Computed values

(11-20) hexagonal FeCo3 surface [No. 187], 3.7 Å thin film by revPBE (remark: doubtful) -> spin polarisation near the Fermi level -75.26 %
(0 1 0) orthorhombic BiVN2F2 surface [No. 65], 7.5 Å thin film by DFT (PBE) (remark: doubtful) -> spin polarisation near the Fermi level 57.92 %
MnFe, (101) film, about 8 Å thick ({111} on the underlying cubic axes), with Pt for the outermost Mn by DFT (PBEsol) (remark: doubtful) -> spin polarisation near the Fermi level -5.71 %, largest local magnetic moment (spin contribution) 1.642 μB
tetrataenite (NiFe), (1 1 0)-oriented surface, 7.0 Å thin film by DFT (PBEsol) (remark: doubtful) -> spin polarisation near the Fermi level -63.43 %
rock-salt nickel oxide by DFT (PBE) (remark: not the ground state; doubtful) -> spin polarisation near the Fermi level -24.83 %, largest local magnetic moment (spin contribution) 1.506 μB [measured: ordered moment = 2.2 μB (for Ni, 300 K, magnetic X-ray scattering)]
(1 1 0) monoclinic Fe5Co2 surface [No. 12], 3.8 Å thin film by DFT (PBEsol) -> spin polarisation near the Fermi level -65.38 %, largest local magnetic moment (spin contribution) 2.749 μB
CrAu3 [Pm-3m], (111) surface, 4.7 Å film by DFT (PBEsol) -> spin polarisation near the Fermi level 60.97 %, largest local magnetic moment (spin contribution) 3.703 μB
(0 0 1) beta-manganese monoboride surface, 8.1 Å thin film by DFT (PBEsol) -> spin polarisation near the Fermi level 31.45 %, largest local magnetic moment (spin contribution) 2.084 μB
copper (Cu), film, in (110) orientation,, thickness ~8 Å, Ni replacing the outermost Cu atoms by DFT (PBEsol) -> spin polarisation near the Fermi level -53.80 %, largest local magnetic moment (spin contribution) 0.321 μB
monoclinic Fe2Ni2B3 [No. 15], P atom occupying a B lattice site (10-fold site), 16.7% P doping by TPSS -> spin polarisation near the Fermi level -26.76 %, net spin magnetization integrated over the cell 3.853 μB, largest local magnetic moment (spin contribution) 1.528 μB
Fe4Ni [I4/mmm], (001) surface, 7.1 Å film by DFT (PBE) -> spin polarisation near the Fermi level -77.10 %, largest local magnetic moment (spin contribution) 2.875 μB
rhombohedral Y3TiO6 [No. 146] by DFT (PBEsol) (remark: doubtful: the average over energy may be far from the value at the Fermi level itself, and can even change the other way) -> spin polarisation near the Fermi level 89.59 %
MgFe2O3, film, in (001) orientation,, thickness ~13 Å, Mn replacing the outermost Fe atoms by DFT (PBEsol) -> spin polarisation near the Fermi level -55.48 %
(1 1 0) tetragonal Fe2CoPd surface [No. 123], 3.8 Å thin film by DFT (PBE) (remark: doubtful) -> spin polarisation near the Fermi level -60.59 %
cubic HfCo2 [No. 227] by r2SCAN meta-GGA (remark: doubtful) -> spin polarisation near the Fermi level -23.59 %, largest local magnetic moment (spin contribution) 1.268 μB
Ni3Fe, film, in (111) orientation,, thickness ~8 Å, Pd replacing the outermost Ni atoms by revPBE (remark: doubtful) -> spin polarisation near the Fermi level -48.13 %
inverse Heusler Mn2RuSi by DFT (PBE) (remark: doubtful: the average over energy may be far from the value at the Fermi level itself, and can even change the other way) -> spin polarisation near the Fermi level 73.93 %
hexagonal manganese telluride (MnTe) [No. 194], (11-20)-oriented surface, 4.0 Å thin film by DFT-LDA (remark: doubtful) -> spin polarisation near the Fermi level -32.21 %
L11 NiCu [R-3m] by TPSS (remark: doubtful) -> spin polarisation near the Fermi level -20.22 %, largest local magnetic moment (spin contribution) 0.215 μB
tetragonal MnGaGe [No. 129] by DFT (PBE) (remark: doubtful) -> spin polarisation near the Fermi level -26.41 %
CoCuAl2 [P4/mmm], (110) surface, 10.2 Å film by DFT (PBE) (remark: doubtful) -> spin polarisation near the Fermi level -18.57 %
(1 1 0) tetragonal RhCoAl2 surface [No. 123], 4.2 Å thin film by DFT (PBE) (remark: doubtful) -> spin polarisation near the Fermi level -48.91 %
(0 0 1) monoclinic MoCrSi2 surface [No. 4], 4.7 Å thin film by DFT (PBEsol) -> spin polarisation near the Fermi level 7.21 %
Fe6Co2PtNi3 [Amm2], Ru substituting for Fe (site 2 of 3), 16.7% Ru by DFT (PBEsol) -> spin polarisation near the Fermi level -6.57 %, net spin magnetization integrated over the cell 16.37 μB, largest local magnetic moment (spin contribution) 2.535 μB